Compound  Space group  Case  Theory  Remark  Result  experimental value
V2STe3  No. 164  -  r2SCAN+rVV10  -  volumetric mass density 5.970 g/cm^3; mean nearest-neighbor separation 2.594 Å; cell parameter a 3.504 Å; length of lattice vector c 27.03 Å; ⟨dNN⟩ (V site, 6-fold coordination) 2.623 Å  -
Mo6BGe2  P-31m  -  PET-MAD-S 1.6 (machine-learned potential)  -  V/N 16.4 Å³/atom  -
gadolinium pyrosilicate  No. 12  -  DFT (PBEsol)  -  magnetic moment per atom 1.27 μB/atom  -
ScAuOSe  No. 67  -  HSE03  -  calculated energy band gap 0.58 eV  -
VPd  No. 51  -  vdW-DF3-opt2  -  calculated energy band gap 0.00 eV  -
scandium(III) sulfide  No. 12  -2.25% uniaxial strain along [010], other dimensions held  DFT-LDA  -  E(ε) − E(0) 4.862 meV/atom; longitudinal stress in uniaxial tension (+) or compression (−) -3.558 GPa  -
In3Al2Sb2As3  No. 160  -1% uniaxial strain along [1-100]  r2SCAN meta-GGA  -  E(ε) − E(0) 0.661 meV/atom; longitudinal stress in uniaxial tension (+) or compression (−) -0.754 GPa  -
Mg6Ir2Rh  P-3m1  -  DFT (PBEsol)  -  formation energy -0.28 eV atom⁻¹  -
Sc2InN3  Immm  -1.6% biaxial strain in the (010) plane  HSE06+BSE  -  RI at 589 nm (incl. excitons) 3.050  -
BaCrF6  No. 166  +1% biaxial strain in the (0001) plane  DFT (PBEsol)  -  V/N 13.9 Å³/atom  unstrained BaCrF6 (R-3m): volume = 13.83 Å³/atom (diffraction)
FeBi2  Pnnm  -  r2SCAN+rVV10  -  D(E) averaged from about 0.2 eV below to about 0.2 eV above EF 0.490 states/eV per atom; spin polarization near the Fermi level -5.82 %; maximum spin magnetic moment on a single atom 2.521 μB  -
Hg3Zn3SeTe5  P3m1  at 1.5 GPa  MACE-MPA-0 (machine-learned potential)  -  lowest zone-center optical phonon frequency (negative if imaginary) 16.89 cm-1  -
Pb5SSe3Te  No. 160  -  r2SCAN meta-GGA  -  formation energy -0.64 eV atom⁻¹  -
Rb2CuAuC4  Pmmm  at 0.5 GPa  HSE06 hybrid DFT  -  cell parameter a 4.928 Å; cell length b 5.168 Å; length of lattice vector c 8.199 Å; volumetric mass density 3.814 g/cm^3; mean nearest-neighbor separation 1.916 Å; shortest C–X distance (X in the first shell) 1.233 Å  -
Rb4Pd2SeS3  Cm  -  HSE06 hybrid DFT  -  V/N 27.5 Å³/atom  -
Sc2PtCuAl4  Amm2  -  r2SCAN meta-GGA  -  bulk resistivity at room temperature 23.5 μΩ·cm  -
FeCo2Ni5  No. 10  -  DFT (PBEsol)  -  magnetic moment per atom 1.12 μB/atom  -
Sc2AlN3  No. 63  -  r2SCAN meta-GGA  without LO-TO splitting  ω_max(Γ) 675 cm-1  -
NiGaP  No. 216  -  DFT-LDA  -  D(E) averaged from about 0.2 eV below to about 0.2 eV above EF 0.295 states/eV per atom; average vF 6.436 10⁵ m/s; arithmetic mean of the Voigt and Reuss shear moduli 34.26 GPa; E_VRH 95.63 GPa; elastic stiffness constant C11 183.7 GPa; elastic stiffness constant C12 137.3 GPa  -
SrMgCu2Ge2  No. 164  -  DFT (PBEsol)  -  calculated energy band gap 0.00 eV  -
RbSrBi  No. 129  -  DD-RSH-CAM  -  calculated energy band gap 1.35 eV  -
KRbAuBr3Cl  No. 6  -  SevenNet-l3i5 (machine-learned potential)  -  V/N 37.9 Å³/atom  -
gallium tantalate  No. 216  -  MACE-MPA-0+D3(BJ) (machine-learned potential)  without LO-TO splitting  ω_max(Γ) 950 cm-1  -
Al3PAs2  No. 119  at 1 GPa  PBEsol+D3(BJ)  -  calculated energy band gap 1.26 eV  -
boron nitride  No. 42  +2.25% shear strain between [001] and [100]  r2SCAN+rVV10  -  lowest zone-center optical phonon frequency (negative if imaginary) 767.5 cm-1  -
In7NAs6  No. 160  -  r2SCAN meta-GGA  without LO-TO splitting  ω_max(Γ) 497 cm-1  -
AuIn2Ga  No. 160  -  AM05  -  D(E) averaged from about 0.2 eV below to about 0.2 eV above EF 0.346 states/eV per atom; average vF 10.93 10⁵ m/s  -
NaGaSTe  No. 164  -  HSE06+D3(BJ)  -  D(E) averaged from about 0.2 eV below to about 0.2 eV above EF 0.500 states/eV per atom  -
FeMn4  No. 87  -  DFT (PBEsol)  not the ground state; doubtful  K0 313 GPa  -
Ga6Se5S  No. 8  -  rVV10  doubtful: it relaxed to a cell whose proportions differ from the given one's by over 8%  calculated energy band gap 0.34 eV  -
HfZrO4  Pmn21  -3% uniaxial strain along [100]  HSE06 hybrid DFT  -  calculated energy band gap 4.29 eV  -
6H-zinc sulphide  No. 186  at 4.5 GPa  r2SCANh  -  calculated smallest direct gap 3.683 eV  ZnS (6H, P63mc) at ambient pressure: band gap = 3.84 eV